Q: What does r2SCAN give for rhombohedral Sr₂TiPbO₆ (strontium titanium lead oxide) in R3̄, rhombohedral?
A: The electron effective mass m* is 0.46 mₑ.

Q: What does PET-OMAD-S (machine-learned potential) give for NaBiS2 in I41/amd?
A: The atomic volume is 23 Å³/atom.

Q: What does rev-vdW-DF2 give for trigonal Sn₃STe₅ in P3m1, trigonal?
A: The calculated bandgap is 0.0 eV.

Q: What does r²SCAN+D3(BJ)-ATM give for monoclinic C₁₆H₆S₆ in C2/c, monoclinic (P = 6 GPa)?
A: The calculated bandgap is 1.1 eV.

Q: What does MACE-MPA-0 (machine-learned potential) give for BaYMn2O6 in P4/mmm?
A: The atomic volume is 12 Å³/atom.
In experiments on BaYMn2O6 (P2), the volume is 11.58 Å³/atom (diffraction).

Task: estimate the PET-OMat-S (machine-learned potential) result for trigonal Cu₃Y₃SeS₅ in P31m, trigonal (remark: without LO-TO splitting).
Answer: maximum zone-center phonon frequency (no LO-TO splitting) 327 cm⁻¹

Task: estimate the MACE-MPA-0 (machine-learned potential) result for trigonal Co₂NiSi₂ (cobalt nickel silicide) in P3m1, trigonal.
Answer: atomic volume 13 Å³/atom

Q: What does r2SCAN give for cubic Ag₇Tl intermetallic in Fm3̄m, cubic?
A: The atomic volume is 18 Å³/atom.

Q: What does MACE-MPA-0 (machine-learned potential) give for cubic NbMnIrAl intermetallic in F4̄3m, cubic?
A: The v_L (polycrystal) is 5.104 km s⁻¹, the transverse sound velocity v_t of the polycrystalline aggregate is 2.572 km s⁻¹ and the Debye temperature derived from elastic moduli is 352.3 K.

Q: What does PBEsol+DMFT give for hexagonal YRu₂Hg₃ intermetallic in P6/mmm, hexagonal?
A: The max. long-lived d moment (PM state) is 0.419 Bohr magnetons, the largest instantaneous d-shell magnetic moment is 1.532 Bohr magnetons and the QP mass enhancement is 1.388.

Task: estimate the HSE06@PBE result for CuAu-ordered GaP₀.₅As₀.₅ in P4̄m2, tetragonal ((001) plane strained biaxially by +1%).
Answer: calculated bandgap 1.8 eV
Experiment gives unstrained GaP0.5As0.5 (alloy, F-43m) a band gap of 2.0 eV (300 K).

Task: estimate the LDA result for HfAgSiAs in P4/nmm.
Answer: average DOS within approximately ±0.2 eV of the Fermi level 0.214 states/eV per atom